Calculated properties

In experiments on bulk SnCl2 (Pnma), the band gap is 3.9 eV (300 K, diffuse reflectance). We ran HSE12 on a sheet of stannous chloride [No. 12] (1-layer-thick film) and found that its theoretical Eg^dir is 3.749 eV.

We ran DFT-HSE06 on Cd2HgO3 [No. 166] and found that its theoretical Eg^dir is 1.541 eV.